Computed values

| formula | space group | case | expt. | functional | remark | result |
|---|---|---|---|---|---|---|
| indium orthovanadate (010) | P-1 | - | - | r²SCAN | - | valence band maximum below the vacuum level 7.5 eV |
| Fe₂₁Ga₉O₄₀ | C2 | - | Ga0.9Fe2.1O4 (Fd-3m): saturation moment per atom = 0.4371 μB (nanostructure, 4.2 K, magnetometry extrapolated to infinite field) | r²SCAN+U | the magnetic order is undecided | net spin moment 1.2 Bohr magnetons per atom |
| CdInLiTe₄Zn (102) | I-4 | - | - | r²SCAN | - | γ_surf 0.3 J m-2 |
| CoSc₂Si₂ | C2/m | - | - | r²SCAN | the magnetic order is undecided | net spin moment 0.0 Bohr magnetons per atom |
| Fe₃Lu₂Si₄ | Cmcm | - | - | r²SCAN | - | E_f -0.5 eV per atom |
| As₄Te₄ | P2₁/c | - | - | r²SCAN+rVV10 | - | E_f 0.1 eV per atom |
| H₆K₂MnV | Fm-3m | - | - | r²SCAN | - | theoretical E_g (direct) 1.69 eV |
| As₂GeHgSn | Imma | - | - | r²SCAN+rVV10 | - | K_0 57 GPa |
| Cs4NaPbNS3 | P-1 | - | - | r²SCAN | - | volume 36 Å3/atom |
| InO₄RhSr | P2₁/m | - | - | r²SCAN | - | density 6.15 g/cm^3; signed distance to the hull of all other phases (positive above) 38 meV per atom; atomization energy per atom 4.88 eV per atom |
| CdNi₃Zn₄ | I-42m | - | - | r²SCAN+rVV10 | - | theoretical energy band gap 0.0 eV |
| Na₂O₇Se₂ | P-1 | - | - | HSE06 | - | net spin moment 0.0 Bohr magnetons per atom |
| Cu₂O₅Ru₂ | P2₁ | - | - | r²SCAN | - | theoretical energy band gap 0.0 eV |
| F₂LiO₂V₂ | I4₁md | - | - | r²SCAN+U | - | maximum atomic magnetic moment μ_max 1.80 μ_B; magnetization 0.00 T; energy of the lowest non-ferromagnetic order relative to the ferromagnetic state -14 meV per magnetic atom |
| YCu5O4 | P2/c | - | - | r²SCAN | - | E_f -1.3 eV per atom |
| CsF₄₀In₆N₂O₄RbSc₆ | P-1 | start: r²SCAN | - | GW (G0W0 from r²SCAN) | - | theoretical energy band gap 8.7 eV |
| CuLiMnSe₂ | P3m1 | - | - | r²SCAN | - | energy gain of the lowest magnetic state found (collinear or noncollinear) over the trial's own order 12.2 meV per magnetic atom; non-collinear energy gain ΔE at fixed cell and atomic positions 13.2 meV per magnetic atom; angle between the nearest non-collinear spins 120 deg; E(lowest collinear) − E(noncollinear) 12.2 meV per magnetic atom; noncoplanar stabilization energy relative to the most stable coplanar or collinear spin configuration 0.0 meV per magnetic atom; stabilisation of the most favourable collinear or non-collinear magnetic structure with respect to FM 119 meV per magnetic atom |
| lithium alanate | Pbcn | - | - | r²SCAN | the crystal is unstable | H₂ release energy 0.01 eV per molecule |
| As₄CdGeIn₂ | P-42m | - | - | r²SCAN+rVV10 | - | E_f -0.2 eV per atom |
| Ti4VMoC3N3 | R3m | - | - | r²SCAN | - | E_f -1.3 eV per atom |
| Rh₂Sb₃Y₃ | R-3m | - | - | r²SCAN | - | K_0 94 GPa |
| CMn₂Re₂ | P-3m1 | - | - | r²SCAN | - | density 13.70 g/cm^3; atomization energy per atom 5.80 eV per atom; DOS at E_F 0.573 per eV per atom |
| B₄C₅V₅W₂ | P-6m2 | non-spin-polarized | - | r²SCAN | - | volume 9 Å3/atom |
| BRu₂V | P-1 | - | - | r²SCAN | - | volume 11 Å3/atom |